DFT results

MgZn₂O₃ in Cm / HSE06@PBE / computed band gap: 3.35 eV; vs experiment: MgZn2O3 (alloy, P63mc): band gap 3.99 eV (film, optical transmission)
WSeS in C2/m, sheet, 3 layers / HSE06@PBE / computed band gap: 1.68 eV; vs experiment: WSeS (P3m1): optical gap 1.89 eV (film, 1 layer, 4 K, reflectance contrast and photoluminescence)
ZrTi₃O₈ in C222 / DFT (LDA) / computed band gap: 2.17 eV
Sn₃GeS₄, sheet / hybrid DFT (HSE06) / computed band gap: 2.20 eV
PbZnS₂ in Cm / HSE06@PBE / computed band gap: 1.59 eV
ZrSiO4 in F-43m, (110) surface, 8.8 Å film / HSE06@PBE / computed band gap: 2.86 eV; vs experiment: bulk ZrSiO4 (phase not stated): band gap 6.5 eV (approximate)
zinc-blende ZnS(1 1 0) surface in F-43m, 11.4 Å thick / GLLB-SC / computed band gap: 4.17 eV; vs experiment: bulk ZnS (β, F-43m): band gap 3.6 eV (0 K)
LiInTe₂ (lithium indium telluride) in P3m1, (11-20) surface plane, 4.6 Å thick / PBE+D3(BJ) / computed band gap: 2.11 eV; vs experiment: bulk LiInTe2 (chalcopyrite, I-42d): band gap 1.46 eV
Nb₂WMo in Cmmm / DFT (r2SCAN) / computed band gap: 0.00 eV
In6TeSSe4 in Cm / PBE+D3(BJ) / computed band gap: 0.68 eV
SnGeS₄ in I4₁/a, sheet, thickness of 3 layers / HSE06@PBE / computed band gap: 2.17 eV
Ba2AgSb in Fm-3m, (110) surface, 11.6 Å film / HSE06@PBE / computed band gap: 0.45 eV
InAlN₂(1 1 0) surface in I-42d, 10.0 Å thick / hybrid DFT (HSE06) / computed band gap: 2.14 eV; vs experiment: Al0.5In0.5N (alloy, wurtzite, P63mc): optical gap 2.56 eV (film, sputtered on sapphire, degenerate n-type 10^20-10^21 cm-3, Burstein-Moss shifted)
Sc₃GaN₄ in I4/mmm / DFT (r2SCAN) / computed band gap: 0.96 eV
r-TiAl₂(0 0 1) surface, 18.1 Å thick / DFT-PBE / computed band gap: 0.00 eV
BiSbSeTe2 in R3m, sheet, 3 layers / HSE06@PBE / computed band gap: 0.49 eV